DFT results

compound	space group	system	experimental value	functional	remark	computed smallest direct gap [eV]
CuPt-ordered In<sub>0.5</sub>Ga<sub>0.5</sub>Sb (11-20) surface	-	8.9 Å thick layer	bulk In0.5Ga0.5Sb (alloy, F-43m): band gap = 0.34 eV	PBEsol	-	0.901
MgPb<sub>3</sub>I<sub>8</sub>	P2/m	2D slab, number of layers: 2	-	PBE+D3(BJ)	-	2.581
Hg<sub>2</sub>MgS<sub>2</sub>Se	I-4m2	-	-	revPBE+D3(BJ)	-	0.336
Al<sub>5</sub>InSb<sub>6</sub> (10-10) surface	P31m	6.5 Å thick layer	-	r2SCAN	-	1.151
disilicon dinitride oxide (010) surface	Cmc2<sub>1</sub>	11.1 Å thick layer	-	MS2	-	3.519
sphalerite zinc monoselenide (110) surface	-	4.0 Å thick layer	bulk ZnSe (zincblende, F-43m): band gap = 2.7 eV (298 K)	PBEsol	-	2.429
LiCuBr<sub>2</sub>	Pmn2<sub>1</sub>	-	-	LDA	-	0.946
SnPtSe<sub>4</sub> (110) surface	Imma	10.9 Å thick layer	-	HSE06@PBE	-	0.937
PtP<sub>2</sub>SnSe<sub>6</sub>	C2	2D slab, number of layers: 2	-	rev-vdW-DF2	-	0.826
ordered Mg<sub>0.2</sub>Zn<sub>0.8</sub>O (100) surface	C2/m	17.4 Å thick layer	Mg0.2Zn0.8O (alloy, Fm-3m): smallest direct gap = 4.73 eV (film, abstract says band gap)	HSEsol	-	1.176
NaO3Br	P213	-	-	PBE	-	4.489
GeSi2N4	P21/m	(010) surface, 5.9 Å film	-	PBEsol	-	1.597
beta-trigermanium tetranitride (0001) surface	P6<sub>3</sub>/m	6.2 Å thick layer	-	HSE06+D3(BJ)	-	2.162
boron nitride	P-6m2	-	BN (hexagonal (h-BN), P63/mmc): smallest direct gap = 6.4 eV (film, 300 K, photocurrent spectroscopy)	non-SCC DFTB+LJ (tight binding)	-	3.936
ordered Ge<sub>0.5</sub>Sn<sub>0.5</sub>O<sub>2</sub> (010) surface	Cmmm	10.0 Å thick layer	-	HSE06@PBE	-	2.616
ordered Sn<sub>0.5</sub>Ge<sub>0.5</sub>Se	P2<sub>1</sub>/m	2D slab, number of layers: 2	-	HSE06@PBE	-	1.343
zinc-blende cadmium monosulfide	-	-	band gap = 2.4 eV (sphalerite)	HSE06	-	2.084
zinc-blende CdTe	F-43m	(110) surface, 11.7 Å film	bulk CdTe (F-43m): band gap = 1.5 eV (bulk)	PBE	-	1.233
MgO	Fm-3m	-	band gap = 7.7 eV (direct, optical)	HSE06@PBE	-	6.891
PbSb<sub>2</sub>Te<sub>4</sub>	R-3m	-	-	HSE06	-	0.580
LiSi<sub>2</sub>N<sub>3</sub> (110) surface	Cmc2<sub>1</sub>	13.7 Å thick layer	-	HSE06@PBE	-	5.278
m-zirconium(IV) oxide	-	-	smallest direct gap = 5.3 eV (monoclinic, electron energy loss spectroscopy)	HSE06@PBE	-	5.610
ordered SnS<sub>0.5</sub>Se<sub>0.5</sub>	Amm2	2D slab, number of layers: 2	-	HSE06@PBE	doubtful	1.279
GaAl<sub>2</sub>Sb<sub>2</sub>As (100) surface	Imm2	6.4 Å thick layer	-	PBE	-	0.547
TiGe<sub>2</sub>O<sub>6</sub> (001) surface	C2	11.6 Å thick layer	-	HSE06	-	5.394
silver diphosphide (001) surface	P2<sub>1</sub>/c	10.7 Å thick layer	-	PBEsol	doubtful: the gap is so narrow that the bands may be crossed or inverted	0.234
ordered AlP<sub>0.5</sub>As<sub>0.5</sub> (11-20) surface	R3m	17.7 Å thick layer	-	PBEsol	-	1.359
ordered Ge<sub>0.25</sub>Si<sub>0.75</sub> (11-20) surface	P3m1	d<sub>slab</sub> = 7.7 Å, hydrogen termination	-	HSE06@PBE	-	2.720
hafnium(IV) oxide	-	(100) slab, ~10 Å thick, outermost O replaced by S	-	HSE06@PBE	-	2.688
In<sub>2</sub>AlAs<sub>3</sub> (010) surface	Imm2	12.6 Å thick layer	-	HSE06@PBE	-	1.575
ordered GeS<sub>0.5</sub>Se<sub>0.5</sub>	Pmc2<sub>1</sub>	2D slab, number of layers: 3	bulk GeS0.5Se0.5 (alloy, Pnma): smallest direct gap = 1.38 eV (polarised absorption and photoreflectance)	PBEsol	-	1.041
ordered In<sub>0.5</sub>Ga<sub>0.5</sub>S	R3m	2D slab, number of layers: 2	-	HSE06	-	2.425